First-principles data

According to PBEsol, S-phase Al₂CuMg has a DOS near EF (about ±0.2 eV) of 0.275 states/eV per atom.
At the PBE level, a sheet of GeYSbSe4 shows a CBM depth below vacuum of 4.55 eV.
According to PBEsol, SnSiGe₂ in Pm has a DOS near EF (about ±0.4 eV) of 0.077 states/eV per atom.
According to PBEsol, AlGaB₂N₄ in P3m1 (+1.5% biaxial strain in the (0001) plane) has an a of 2.898 Å, a c of 18.87 Å, a density of 4.218 g/cm^3, an average nearest-neighbor distance of 1.680 Å, a shortest B–X distance (X in the first shell) of 1.512 Å and a maximum first-shell B–neighbour separation r_max of 1.756 Å.
According to PET-MAD-S 1.6 (machine-learned potential), MoAg in Cmmm has a lowest optical phonon frequency at Γ (imaginary shown as negative) of 57.25 cm^-1.
At the PET-MAD-S 1.6+D3(BJ) (machine-learned potential) level, KSbS₂ in R3̄m shows a ΔEf of -0.89 eV atom⁻¹.
According to r2SCAN, a nanosheet of HfS₂ (hafnium disulfide) has a CBM depth below vacuum of 5.03 eV.
According to LDA, Ge₄S₂SeTe in Pm (+1% biaxial strain in the (001) plane) has a volume per atom of 21.6 Å3/atom.
At the PBE+D3(BJ) level, AlB₃N₄ in Imm2 (at 2 GPa) shows an a of 2.631 Å, a b of 12.58 Å, a c of 4.697 Å, a density of 2.466 g/cm^3, an average nearest-neighbor distance of 1.496 Å and a shortest B–X distance (X in the first shell) of 1.363 Å.
According to revTPSS, GaIn₂YO₆ in R3 has a volume per atom of 12.5 Å3/atom.
According to PBE, CoIrNi in P3m1 (remark: doubtful) has a DOS near EF (about ±0.4 eV) of 1.375 states/eV per atom and a maximum atom-resolved spin moment of 1.643 Bohr magnetons.
According to HSE06+D3(BJ)-ATM, HfZrTi2O8 in Pmm2 (+1.2% uniaxial strain along [001]) has a computed bandgap of 3.64 eV.
According to EAM (force field), AlTa in P6̄m2 (remark: doubtful: it relaxed to a cell whose proportions differ from the given one's by over 8%) has a lowest optical phonon frequency at Γ (imaginary shown as negative) of -39.06 cm^-1.
At the PBE level, Ge₂Ga₂S₅ in P3̄m1 (remark: doubtful: it includes the strain energy of another functional's geometry) shows a ΔEf of -0.36 eV atom⁻¹.
At the LDA level, a nanosheet of SbNbC₂ (+2.4% uniaxial strain in its plane, at right angles to a shortest lattice vector) shows a harmonic average of the effective mass of holes over crystal directions of 0.672 m_0.
According to WC, VC (vanadium carbide) in P6̄m2 (remark: doubtful: it includes the strain energy of another functional's geometry) has a total energy with respect to the NaCl-type structure of 371.8 meV per atom.
At the PBEsol level, TiWN in Pmn2₁ (on the lattice of ZrTiN) shows an average nearest-neighbor distance of 2.134 Å and an average distance from the W site to its 3 nearest neighbors of 2.174 Å.
According to HSEsol, Ga2PSb in P-4m2 has a computed bandgap of 0.65 eV.
At the PBE level, NbTaLi₂O₆ in R3 (+2% uniaxial strain along [0001]) shows a harmonic average of the effective mass of holes over crystal directions of 1.803 m_0, a strain energy per atom of 2.509 meV per atom and a σ (uniaxial, tension positive) of 3.952 GPa.
According to PET-MAD-S 1.6 (machine-learned potential), SiGe in P3m1 (at 3 GPa) has a volume per atom of 20.7 Å3/atom.
According to MACE-MPA-0 (machine-learned potential), In2GaSc2Sb5 in Imm2 has a ΔEf of -0.19 eV atom⁻¹.
At the LDA level, SnHfSi₂O₈ in I4̄m2 (+2% biaxial strain in the (110) plane) shows a computed lowest direct bandgap of 2.026 eV.
At the PBEsol level, zinc-blende ZnS in F4̄3m (-3.6% biaxial strain in the (001) plane, other dimensions held) (remark: without LO-TO splitting) shows a top zone-centre optical mode of 321 cm^-1. When unstrained ZnS (F-43m) is measured, the highest zone-centre phonon is 277 cm⁻¹ (Raman scattering at room temperature).
According to LDA, Al₃B₃N₅Sb in Amm2 (remark: doubtful: it includes the strain energy of another functional's geometry) has a ΔEf of -0.53 eV atom⁻¹.